Computed values

* hexagonal close-packed Ti: PBEsol electronic DOS in a window of about ±0.2 eV centered on the Fermi energy 1.068 states/eV per atom, avg. Fermi velocity v_F 2.517 10⁵ m/s, Drude ħω_p (rms average over x, y and z) 3.947 eV, basal-plane Drude plasma energy ħω_p 3.911 eV, c-axis Drude plasma frequency 4.016 eV, product of resistivity and electron mean free path, averaged over directions 11.38 10⁻¹⁶ Ω m²; vs lab value: plasma energy 2.52 eV (Drude fit by eye to infrared optical constants)
* orthorhombic SnSi2Ge3 (space group #44): r2SCAN effective mass of electrons 0.26 mₑ
* rock-salt ZrN, -0.75% [001] uniaxial strain: MACE-MPA-0 (machine-learned potential) (remark: without LO-TO splitting) ω_max(Γ) 426 cm-1
* orthorhombic AlTaO4 (space group #65): GW (G0W0 from LDA) computed E_g 3.73 eV
* trigonal HfNb5N6 (space group #162): MACE-MPA-0 (machine-learned potential) mean atomic volume 11.1 Å³ per atom
* tetragonal RbInHf2O6 (space group #121), pressurized to 4 GPa: PBE cell parameter a 5.641 angstrom, unit-cell edge length c 8.232 angstrom, ρ_calc 8.282 g/cm3, ⟨d_NN⟩ 2.167 angstrom, mean distance between the hafnium site and the 6 closest atoms 2.091 angstrom
* FeSi-type RuSi: LAK computed E_g 0.38 eV; vs lab value: band gap 0.26 eV (electrical transport)
* AlB2Sb3 (space group Amm2): r2SCAN computed direct band gap 0.691 eV